Calculations on Lu4O9Y2 (R3, #146) with r2SCAN (remark: doubtful: it includes the strain energy of another functional's geometry) yield a ΔEf of -3.80 eV atom⁻¹.
With r2SCAN+rVV10, we obtain for HgLiO (C2/c, #15) (at 2.5 GPa) a computed direct gap Eg,dir of 1.772 eV.
Calculations on In4Se3S (P3m1) with PET-OMat-S+D3(BJ) (machine-learned potential) yield a volume of 28.7 Å3/atom.
Calculations on Ge2SSe (P4/nmm, #129) with SevenNet-l3i5 (machine-learned potential) yield a minimum optical phonon frequency ω_min at the Γ point (imaginary modes negative) of -95.68 1/cm.
With PBEsol, we obtain for diamond cubic Si (Fd-3m) a ρ of 2.328 g cm⁻³, a mean distance to the closest neighbouring atom of 2.352 angstrom, a lattice constant a of 5.432 angstrom and a ⟨dNN⟩ (Si site, 4-fold coordination) of 2.352 angstrom. Experimentally, it has a density of 2.3296 g/cm³ (diamond, 298 K, X-ray density) and a = 5.43 Å (face-centred cubic).
With PBE, we obtain for MoNb2W (Cmm2, #35) a longest center-to-vertex distance in the Mo coordination polyhedron of 3.227 angstrom.
Calculations on Fe2Ni8PdPt (Pm, #6) with SevenNet-l3i5 (machine-learned potential) yield a volume of 11.7 Å3/atom.
Calculations on SnTe6Zr2 (P-3m1, #164) (on the lattice of SnPt2Te6) with LDA yield a computed bandgap energy of 0.00 eV.
Calculations on platinum dialuminide (PtAl2) (P4/mmm, #123) with MS2 yield a computed bandgap energy of 0.00 eV. In the lab, PtAl2 (Fm-3m) shows a band gap of 0 eV (a metal, no gap).
With PBEsol, we obtain for YSc2InN4 (I4/mmm) (on the lattice of YSc2GaN4) a CBM effective mass of 0.30 mₑ.
Calculations on GaN3Sc2 (P-3m1, #164) (on the lattice of Sc2InN3) with rSCAN yield a computed direct gap Eg,dir of 2.384 eV.
Calculations on Mg4SeTe3 (Pm) with PBEsol yield a volume of 31.4 Å3/atom.
With r2SCAN, we obtain for L10 GaTi (P4/mmm, #123) (+2.4% biaxial strain in the (001) plane) (remark: without LO-TO splitting) a top zone-centre optical mode of 270 1/cm.
Calculations on Al4As7Ga3 (R3m, #160) (R3m order with 43% unlike pairs) with PET-OMat-S (machine-learned potential) yield an energy difference ΔE with respect to the R3m arrangement having 14% dissimilar-atom pairs of 0.127 meV atom⁻¹.
With PBE+D4, we obtain for Al2GaN3 (P63mc, #186) a computed bandgap energy of 3.02 eV. As measured, Al2GaN3 (alloy, P63mc) has a band gap of 4.87 eV (film, optical transmittance and reflectance).
Calculations on HgZn4S5 (R3m) with PET-MAD-S 1.6 (machine-learned potential) yield a Voigt–Reuss–Hill shear modulus of 27.90 GPa, a VRH-averaged elastic modulus E of 73.85 GPa, a Poisson's ratio from the Hill-averaged bulk and shear moduli of 0.324, a polycrystalline longitudinal sound velocity of 4.635 km s⁻¹, a transverse elastic wave velocity in the polycrystal of 2.367 km s⁻¹ and a θD^el of 287.3 K.
With PBEsol, we obtain for α′-Ag3In a volume of 17.7 Å3/atom. In the lab, it shows a volume of 17.79 Å³/atom (diffraction).
Calculations on I4S2Sb4SeTe (Pm, #6) (+1.2% shear strain between [010] and [100]) with PBE+D3(BJ) yield a hole eff. mass (directional harmonic avg.) of 1.559 mₑ, an E_strained − E_unstrained of 0.087 meV atom⁻¹ and a τ of 0.079 GPa.
Calculations on BaHfO6Ti2 (P4/mmm, #123) with PBE yield a c33 of 338.6 GPa, a c44 of 35.74 GPa, a Poisson's ratio from the Hill-averaged bulk and shear moduli of 0.346, a polycrystalline longitudinal sound velocity of 6.020 km s⁻¹, a transverse elastic wave velocity in the polycrystal of 2.917 km s⁻¹ and a θD^el of 425.4 K.
Calculations on AuPd (I4/mmm, #139) with SevenNet-l3i5 (machine-learned potential) yield a volume of 16.7 Å3/atom.
Calculations on VCoSi (F-43m) (+3% biaxial strain in the (001) plane) with PBEsol yield an E_strained − E_unstrained of 25.81 meV atom⁻¹ and a mean in-plane stress σ∥ (positive = tensile) of 10.36 GPa.
Calculations on MoNbP3Ta (P3m1, #156) with PBE yield a N(E) within ~0.2 eV of EF of 0.382 states/eV per atom.
With PBE, we obtain for a free-standing 2D crystal of Br6SnZn an electron affinity (EA) of 5.19 eV.
With PBEsol, we obtain for LiCl (P63mc) (-2.4% biaxial strain in the (0001) plane, other dimensions held) a minimum optical phonon frequency ω_min at the Γ point (imaginary modes negative) of 67.20 1/cm and a mean high-frequency relative permittivity of 2.593. As measured, unstrained LiCl (Fm-3m) has an electronic permittivity of 2.7 (table mostly at 300 K).
Calculations on CGeSi2 (P3m1, #156) (-3.6% uniaxial strain along [0001]) with PBEsol yield a volume of 14.9 Å3/atom.
With PET-MAD-S 1.6 (machine-learned potential), we obtain for rhombohedral IKO3 a volume of 17.6 Å3/atom. Measurements on IKO3 (P1) find a volume of 17.76 Å³/atom (diffraction).
With PBE, we obtain for As6Co16SiTi6 (Fm-3m, #225) a lattice constant a of 11.25 angstrom.
Calculations on HgZn2Sn (F-43m) with PW91 yield an average band velocity magnitude at EF of 11.28 10⁵ m/s.
With PET-OMat-S (machine-learned potential), we obtain for W2NbCN2 (Cm) (Cm order with 67% unlike pairs) a ΔEf of -0.38 eV atom⁻¹.
With LDA, we obtain for a free-standing 2D crystal of SSeTe2Ti2 (remark: doubtful) a lattice constant b of 12.21 angstrom.
With PBEsol, we obtain for Br3Cl3Ge2Rb2 (P-4m2, #115) a ρ of 3.668 g cm⁻³, a mean distance to the closest neighbouring atom of 2.852 angstrom, a lattice constant a of 5.311 angstrom, a lattice parameter c of 10.63 angstrom and a ⟨dNN⟩ (Rb site, 12-fold coordination) of 3.757 angstrom.
Calculations on a sheet of Mo2S3Se (+0.75% uniaxial strain along a shortest lattice vector) with SCAN (remark: doubtful) yield an electron affinity (EA) of 4.19 eV.